First-principles data

the Hf-Au compound HfAu₂ (I4/mmm) was studied in r2SCAN, where its volume equals 18 Å³/atom.
RbRh₂Sb₂ (rubidium rhodium antimonide) (I4/mmm) was studied in r2SCAN+rVV10, where its volume equals 26 Å³/atom.
Within r2SCAN+U, YVO₃ (yttrium vanadium oxide) (Pnma) is found to have a volume of 11 Å³/atom. Experiment gives it a volume of 11.14 Å³/atom (diffraction).
Within r2SCAN, LiLaW2O8 (P-1) is found to have a volume of 13 Å³/atom.
Zr2TcAl (Fm-3m) was studied in r2SCAN, where its volume equals 19 Å³/atom.
BaAl2O4 (P21) (no spin) was studied in r2SCAN, where its volume equals 15 Å³/atom. In experiments on BaAl2O4 (P6322), the volume is 14.88 Å³/atom (diffraction).
Cr₂P₃ (chromium phosphide) (C2/m) (spin-paired calculation) was studied in r2SCAN, where its volume equals 13 Å³/atom.
the Nb-In compound NbIn (I4/mmm) was studied in r2SCAN+rVV10, where its volume equals 21 Å³/atom.
Cd4MnTe5 (I-4) was studied in r2SCAN, where its volume equals 34 Å³/atom.
BeSi₁₂O₂₄ (P1) (spin-paired calculation) was studied in r2SCAN, where its volume equals 18 Å³/atom.
Within r2SCAN+rVV10, SrN₂ (strontium nitride) (I4/mmm) is found to have a volume of 15 Å³/atom.
the Ru-Rh compound Ru₂Rh₃ (C2/m) was studied in r2SCAN, where its volume equals 14 Å³/atom.